Q: What does WC give for Cs2FeGaS4 [C2] (-1.5% biaxial strain in the (001) plane) (remark: doubtful)?
A: The reciprocal of the direction-averaged inverse hole effective mass is 2.882 m0.

Task: estimate the DFT-PBEsol result for tetragonal perovskite barium metatitanate (+1.6% uniaxial strain along [001]) (remark: doubtful).
Answer: conduction-band effective mass 0.65 m0
When BaTiO3 (P4mm) is measured, the electron mass is 6.5 m_e (n-type).

Q: What does DFT-r2SCAN give for GeZrO$_{3}$ [#99]?
A: The average volume per atom is 14.0 Å³ per atom.

Q: What does HSE06@PBE give for Al$_{3}$GaN$_{4}$ [#6] (+2% biaxial strain in the (010) plane, other dimensions held)?
A: The calculated E$_{g}$ (direct) is 4.456 eV.
Experimentally, Al0.75Ga0.25N (alloy, wurtzite, P63mc) has a band gap of 5.25 eV (film, 300 K, deep-UV photoluminescence).

Q: What does PET-OMat-S (machine-learned potential) give for ZnMg$_{7}$Se$_{6}$Te$_{2}$ [#38]?
A: The VRH shear modulus G is 15.98 GPa, the Young's modulus (Voigt–Reuss–Hill average) is 42.56 GPa, the ν$_{H}$ is 0.332, the polycrystalline longitudinal sound velocity is 4.231 km s⁻¹, the transverse acoustic velocity v$_{T}$ in polycrystalline form is 2.123 km s⁻¹ and the Debye characteristic temperature from elastic data is 232.8 K.

Q: What does DFT-PBE give for YNbO4 [P-4m2] (remark: doubtful)?
A: The conduction-band effective mass is 0.65 m0.

Q: What does DFT-PBE give for Hf$_{3}$N$_{2}$ [#160] (+0.75% biaxial strain in the (0001) plane)?
A: The length of lattice vector a is 3.213 angstrom, the lattice parameter c is 23.70 angstrom, the ρ is 13.25 g/cm^3, the mean nearest-neighbor separation is 2.256 angstrom, the minimum first-shell coordination distance d$_{min}$ of Hf is 2.238 angstrom and the maximum distance from Hf to its first-shell neighbors is 2.326 angstrom.

Task: estimate the DFT-PBEsol result for D022 Pd$_{3}$V [#139] (remark: not the ground state).
Answer: net magnetic moment μ 0.09 Bohr magnetons per atom

Task: estimate the DFT (LDA) result for Ba2LaSbO6 [C2/m] (at 12 GPa).
Answer: calculated E$_{g}$ (direct) 4.522 eV

Q: What does MACE-MPA-0 (machine-learned potential) give for Cd$_{5}$SeTe$_{4}$ [#139] (remark: without LO-TO splitting)?
A: The highest optical phonon frequency at Γ is 125 1/cm.

Q: What does DFT-PBE give for Mn$_{4}$GeP$_{8}$ [#88]?
A: The average volume per atom is 15.8 Å³ per atom.

Q: What does DFT-PBE give for TiHfC$_{2}$ [#59]?
A: The length of lattice vector a is 3.187 angstrom, the cell parameter along the b axis is 4.527 angstrom, the lattice parameter c is 6.362 angstrom, the ρ is 9.059 g/cm^3, the mean nearest-neighbor separation is 2.217 angstrom and the minimum first-shell coordination distance d$_{min}$ of C is 2.188 angstrom.

Task: estimate the DFT-PBEsol result for Al$_{2}$PAs [#156] (+2.4% shear strain between [1-100] and [0001]) (remark: without LO-TO splitting).
Answer: highest optical phonon frequency at Γ 412 1/cm

Q: What does DFT-PBEsol give for AuMn [#221] (remark: not the ground state)?
A: The calculated bandgap energy is 0.00 eV.
As measured, AuMn (phase not stated) has a band gap of 0 eV (metallic, no gap).

Task: estimate the DFT-PBEsol result for PbSi2C2Sn [P3m1].
Answer: average volume per atom 16.5 Å³ per atom

Q: What does PET-OMat-S (machine-learned potential) give for CuAuBr$_{2}$ [#156]?
A: The E$_{form}$ is -0.15 eV/atom.

Task: estimate the DFT-r2SCAN result for sodium indate [#156] (at 4 GPa) (remark: doubtful: the gap is so narrow that the bands may be crossed or inverted).
Answer: calculated E$_{g}$ (direct) 0.127 eV
Experiment gives NaInO2 (R-3m) an optical gap of 3.85 eV (from a Tauc plot, at an unstated temperature, by diffuse reflectance, on a powder).

Task: estimate the MACE-MPA-0 (machine-learned potential) result for Mn5NiSnGe [Amm2] (-1% uniaxial strain along [001]).
Answer: average volume per atom 13.3 Å³ per atom

Q: What does DFT-PBEsol give for SnPdCe [#216]?
A: The average volume per atom is 24.2 Å³ per atom.
Measurements on SnPdCe (Pnma) find a volume of 23.61 Å³/atom (diffraction).

Task: estimate the DFT-PBEsol result for NbTaN$_{2}$ [#44].
Answer: bulk elastic modulus 351 GPa

Q: What does SevenNet-l3i5 (machine-learned potential) give for YIn2AlO6 [R3]?
A: The average volume per atom is 12.2 Å³ per atom.

Q: What does SevenNet-l3i5 (machine-learned potential) give for Hf$_{2}$BiKO$_{6}$ [#38]?
A: The average volume per atom is 14.4 Å³ per atom.

Q: What does DFT-PBEsol give for Fe3CoPdNi [P4mm]?
A: The calculated bandgap energy is 0.00 eV.

Q: What does DFT-PBEsol give for Sn3Si3C4Ge2 [Cm] (+3% biaxial strain in the (001) plane)?
A: The average volume per atom is 16.7 Å³ per atom.

Q: What does r²SCAN+rVV10 give for Pd$_{4}$HfTe$_{5}$Se$_{5}$ [#156]?
A: The length of lattice vector a is 3.883 angstrom, the lattice parameter c is 26.98 angstrom, the ρ is 7.719 g/cm^3 and the mean nearest-neighbor separation is 2.651 angstrom.

Q: What does MACE-MPA-0 (machine-learned potential) give for TiMo [Cmmm] (+3% uniaxial strain along [001])?
A: The average volume per atom is 16.1 Å³ per atom.

Task: estimate the DFT-HSE06 result for Mo$_{3}$WSe$_{5}$Te$_{3}$ [#156].
Answer: calculated bandgap energy 0.48 eV

Q: What does SCAN give for MoNbTe$_{4}$ [#187] (+3.6% biaxial strain in the (0001) plane)?
A: The DOS near E$_{F}$ (about ±0.2 eV) is 0.511 states/eV per atom.

Q: What does optB86b-vdW give for Hf3S4Se2 [P-3m1] (P-3m1 order with 33% unlike pairs)?
A: The reciprocal of the direction-averaged inverse hole effective mass is 0.298 m0.

Q: What does DFT (LDA) give for nickel tungsten oxide [#65] (no spin) (remark: doubtful)?
A: The DOS near E$_{F}$ (about ±0.4 eV) is 0.577 states/eV per atom.

Task: estimate the DFT (LDA) result for Nb$_{4}$CN$_{3}$ [#8].
Answer: ρ 8.333 g/cm^3, mean nearest-neighbor separation 2.204 angstrom, length of lattice vector a 11.76 angstrom, cell parameter along the b axis 5.663 angstrom, lattice parameter c 5.879 angstrom and cell angle beta (conventional cell) 119.9 deg

Task: estimate the DFT-PBE result for PbSi5N8 [R-3m] (+0.75% biaxial strain in the (0001) plane).
Answer: ΔE vs. the undeformed cell 1.736 meV/atom and average in-plane normal stress (+ tensile, − compressive) 4.381 GPa